Q: What does r2SCAN+rVV10 give for Sc2Zr2C3Cl2 in No. 164?
A: The bulk modulus K is 79 GPa.

Q: What does r2SCAN give for Mg16Hf15TiN32(100) in No. 115?
A: The surface formation energy is 1.4 J/m^2.

Q: What does an estimate of Ce³⁺'s light (PBEsol ΔSCF and a learned potential's force constants, scaled to measurement) give for CaLaAl3S7 in No. 4?
A: The estimated E_em (Ce³⁺, 5d→4f) is 2.93 eV.

Q: What does r2SCAN give for Pt5Ag4B in P31m?
A: The modulus of rigidity is 55 GPa and the elastic modulus is 151 GPa.

Task: estimate the r2SCAN result for KSi3As3 in No. 55.
Answer: modulus of rigidity 21 GPa and elastic modulus 51 GPa

Task: estimate the r2SCAN result for Mg2ZnS3 in No. 9.
Answer: bulk modulus K 65 GPa

Q: What does r2SCAN give for ZnO in No. 63?
A: The volume per atom is 10 Å³/atom.
When ZnO (P63mc) is measured, the volume is 11.80 Å³/atom (diffraction).

Task: estimate the r2SCAN result for FePd13(011) in No. 12.
Answer: surface formation energy 1.6 J/m^2